Sc$_{4}$As$_{3}$Te (Cmmm) | GGA-PBEsol | ΔH$_{f}$: -1.39 eV atom⁻¹
chalcopyrite MgSiN$_{2}$, at 5 GPa | evGW0@PBEsol | calculated direct gap E$_{g}$,dir: 5.139 eV [lab value: MgSiN2 (Pna21): smallest direct gap 6.35 eV (film, optical transmittance)]
IrBaF$_{6}$ (R$\bar{3}$m), -1.5% biaxial strain in the (11-20) plane | GGA-PBEsol | wavenumber of the lowest-lying optical phonon at the Brillouin zone centre (negative if imaginary): -36.83 cm-1
FeTi$_{4}$ (I4/m) | GGA-PBEsol | c$_{33}$: 239.6 GPa | c$_{44}$: 48.35 GPa | Poisson's ratio (Voigt–Reuss–Hill average): 0.329 | polycrystalline P-wave velocity: 6.160 km s⁻¹ | polycrystalline transverse sound velocity: 3.111 km s⁻¹ | Debye characteristic temperature from elastic data: 422.6 K
AlPO$_{4}$ (P2$_{1}$), +2.4% biaxial strain in the (001) plane | PET-OMat-S (machine-learned potential) | strain-induced change in total energy: 1.040 meV per atom | average of the two in-plane principal stresses (tension taken as positive): 0.422 GPa
GaAgSTe (I2$_{1}$2$_{1}$2$_{1}$) | HSE | calculated energy gap: 1.57 eV
Hf$_{4}$GeC$_{2}$S (P$\bar{6}$m2) | HSE | calculated energy gap: 0.00 eV
MoCr$_{2}$Li$_{3}$O$_{6}$ (C2/m) | PBEsol+DMFT | largest screened d-shell local moment in the paramagnetic phase: 2.837 μB | largest instantaneous d-electron local moment: 2.988 μB
ScPtPdIn (F-43m), -1.2% biaxial strain in the (111) plane | mBEEF | density of electronic states g(E) within roughly 0.2 eV on either side of the Fermi level: 0.436 states/eV per atom | average electron speed at the Fermi level: 7.176 10⁵ m/s | strain-induced change in total energy: 4.305 meV per atom | average of the two in-plane principal stresses (tension taken as positive): -3.155 GPa
AlGa$_{2}$InAs$_{4}$ (Pmm2) | GGA-PBEsol | calculated energy gap: 0.42 eV
Cu$_{2}$Si (Fm$\bar{3}$m) | GGA-PBEsol | density of electronic states g(E) within roughly 0.2 eV on either side of the Fermi level: 0.365 states/eV per atom | average electron speed at the Fermi level: 10.67 10⁵ m/s
RbCdInCl6 (P312) | r²SCAN | wavenumber of the lowest-lying optical phonon at the Brillouin zone centre (negative if imaginary): 49.54 cm-1 | average ε$_{∞}$: 2.635 | mean long-wavelength refractive index: 1.623 | signed birefringence (n$_{ε}$ − n$_{ω}$): -0.105
Hg$_{4}$CdSe$_{2}$STe$_{2}$ (Cm) | Stillinger-Weber (force field) | G$_{H}$: 18.33 GPa | VRH Young's modulus: 48.97 GPa | highest zone-center phonon frequency of the computed cell: 326.9 cm-1 | mixing energy relative to CdHg$_{4}$Se$_{3}$Te$_{2}$ and CdHg$_{4}$S$_{3}$Te$_{2}$ in the Cm structure: 1.258 meV per atom | Poisson's ratio (Voigt–Reuss–Hill average): 0.336 | polycrystalline P-wave velocity: 3.116 km s⁻¹
stannite SnCdCu$_{2}$Te$_{4}$, +1.6% uniaxial strain along [001], other dimensions held | MACE-MPA-0 (machine-learned potential) | wavenumber of the lowest-lying optical phonon at the Brillouin zone centre (negative if imaginary): 45.82 cm-1
TiHf$_{2}$SiO$_{8}$ (I$\bar{4}$m2) | r²SCAN | highest zone-center phonon frequency of the computed cell: 974.7 cm-1 | mixing energy relative to HfSiO$_{4}$ and HfTiO$_{4}$ in the I41/amd structure: 11.80 meV per atom
InPtZrLi (F$\bar{4}$3m), -1% biaxial strain in the (001) plane | r²SCAN | calculated direct gap E$_{g}$,dir: 1.817 eV